Pt1 S1 Se1, sheet, ε_biax = -2% in plane
functional: GGA-PBEsol
computed min. direct gap: 1.681 eV

Pt1 S4 Zr1 (P2/m, No. 10), uniaxial ε_[010] = +3%, ε_⊥ = 0
functional: PET-MAD-S 1.6+D3(BJ) (machine-learned potential)
strain energy E_s: 9.015 meV atom⁻¹
uniaxial tensile stress (negative in compression): 4.558 GPa

ordered Sn0.5Si0.5HfO4 (Cmm2, No. 35)
functional: SevenNet-0+D3(BJ) (machine-learned potential)
E_f: -2.86 eV per atom

ordered ScGa0.5Al0.5O3 (P-6m2, No. 187), pressure: 16 GPa
functional: HSE06
computed min. direct gap: 5.934 eV

Mo3 Re1 S8 (P-6m2, No. 187), +3% (0001) biaxial strain
functional: HSE03
computed E_g: 0.00 eV

Pt2 Se6 V1 (P-3m1, No. 164)
functional: PBE+D3(BJ)
net magnetization: 0.15 Bohr magnetons per atom

ordered Sc0.5In0.375Al0.125N (Pm, No. 6)
functional: mBJ
electron effective mass: 0.61 m_e

RuMoSi4 (Cmme)
functional: MACE-MPA-0 (machine-learned potential)
bulk modulus B: 209 GPa

β-CoAl
functional: PET-OMAD-S (machine-learned potential)
polycrystalline longitudinal sound velocity: 7.237 km/s
shear sound speed (polycrystalline): 4.244 km/s
θ_D^el: 625.3 K
experiment: Debye temperature = 630 K (calorimetric, adiabatic low-temperature calorimetry)

Ag1 Au2 Sn1 (P-6m2, No. 187), +0.8% (0001) biaxial strain
functional: r²SCAN
electronic density of states near the Fermi level (within about 0.2 eV): 0.501 states/eV per atom
Fermi velocity averaged over the Fermi surface: 7.697 10⁵ m/s
strain energy E_s: 0.782 meV atom⁻¹
half-trace of the in-plane stress tensor (compression negative): 0.725 GPa

TiC (P63/mmc)
functional: GFN1-xTB (tight binding)
volume: 11.6 Å^3/atom
experiment: TiC (Fm-3m): volume = 10.13 Å³/atom (diffraction)

calcite-type InBO3 (R-3c), -1.5% biaxial strain in the (0001) plane
functional: GGA-PBEsol
lowest zone-centre optic mode frequency (negative when imaginary): 140.6 cm^-1
direction-averaged optical dielectric constant: 3.650
directionally averaged long-wavelength refractive index: 1.911
optical anisotropy Δn (n_e − n_o): -0.111
experiment: unstrained InBO3 (R-3c): refractive index = 1.7756 (at 589.3 nm, along c, minimum-deviation prism)

Al2 Cu1 Ni1 (Imm2, No. 44), ε_[001] = +0.5%, uniaxial
functional: PW91
electronic density of states near the Fermi level (within about 0.2 eV): 0.373 states/eV per atom
Fermi velocity averaged over the Fermi surface: 6.841 10⁵ m/s

Mo1 Te2, sheet
functional: PBE0@PBE
computed E_g: 2.32 eV

In6 S1 Se5, sheet, ε_biax = -2.4% in plane
functional: LDA
CBM depth below vacuum: 4.27 eV

ordered Mg0.5Hg0.25Zn0.25O (Amm2, No. 38)
functional: GGA-PBE
E_f: -1.68 eV per atom